According to SevenNet-0 (machine-learned potential), triclinic Ba₂BiNbO₆ (barium bismuth niobium oxide) (P1̄) has a shear modulus (VRH average) of 39.23 GPa, a modulus of elasticity (Hill average) of 106.4 GPa, a ν_H of 0.356, a v_L (polycrystal) of 5.061 km s⁻¹, a transverse sound velocity v_t of the polycrystalline aggregate of 2.393 km s⁻¹ and a Debye temperature derived from elastic moduli of 316.2 K.
At the vdW-DF-C09 level, trigonal Hf₂Nb₂CN (P3m1) shows a near-Fermi-level density of states (DOS, window half-width ≈ 0.2 eV) of 0.659 states/eV per atom.
According to r²SCAN+rVV10, PbHgTe2 (Amm2) (at 4 GPa) has a theoretical bandgap energy of 0.0 eV.
According to LAK, tetragonal intermetallic Sc₂ZrPd (P4/mmm) (under biaxial strain of -0.5% in the (001) plane) has a theoretical bandgap energy of 0.0 eV.
When NaLiZnS2 (alloy, P-3m1) is measured, the band gap is 3.41 eV (UV-Vis transmission). According to HSE12, NaLiZnS2 (P3m1) has a theoretical minimum direct energy gap of 3.405 eV and a hole effective mass (harmonic mean over directions) of 0.757 m0.
At the PET-MAD-S 1.6 (machine-learned potential) level, monoclinic TiMo₃Si₈ (titanium molybdenum silicide) (Pm) shows a cell volume per atom of 14 Å^3/atom.
At the MS-B86bl level, trigonal Li₂WF₆ (lithium tungsten fluoride) (P312) (remark: doubtful: it relaxed to a cell whose proportions differ from the given one's by over 8%) shows a formation energy of -2.3 eV/atom.
At the PBEsol level, cubic intermetallic Ta₃TiRh₄Cu₁₆ (P4̄3m) shows a cell volume per atom of 13 Å^3/atom.
At the OFR2 level, 1T-HfTe₂ (uniaxial strain ε = +0.8% along [112̄0]) shows a near-Fermi-level density of states (DOS, window half-width ≈ 0.2 eV) of 0.194 states/eV per atom and an average electron speed at the Fermi level of 3.558 10⁵ m/s.
According to r2SCAN, tetragonal Ni₃FeS₄ (nickel iron sulfide) (I4̄2m) has a near-Fermi-level density of states (DOS, window half-width ≈ 0.2 eV) of 0.907 states/eV per atom.
At the WC level, rhombohedral LaYO₃ (lanthanum yttrium oxide) (R3̄) (P = 3 GPa) shows a cell volume per atom of 15 Å^3/atom.
At the WC level, tetragonal intermetallic NiPt₃ (P4/nmm) shows a near-Fermi-level density of states (DOS, window half-width ≈ 0.2 eV) of 1.674 states/eV per atom, a spin polarization near the Fermi level of -12.61 % and a largest single-site spin moment (m_max) of 0.572 μ_B.
At the PBEsol+SOC level, Ir7Ni (Fm-3m) shows a theoretical bandgap energy of 0.0 eV.
When unstrained TiO2 (brookite, Pbca) is measured, the band gap is 3.0 eV. At the HSE06 level, brookite TiO₂ (Pbca) (+3.38% shear deformation between [001] and [010]) shows a theoretical bandgap energy of 3.8 eV.
At the r2SCAN level, Na2ScInCl6 (R3) (+2.25% uniaxial strain along [1-100]) (remark: doubtful) shows a conduction-band effective mass of 5.36 m0.
According to MS2, YBi (Pm-3m) (remark: doubtful) has an average electron speed at the Fermi level of 3.491 10⁵ m/s.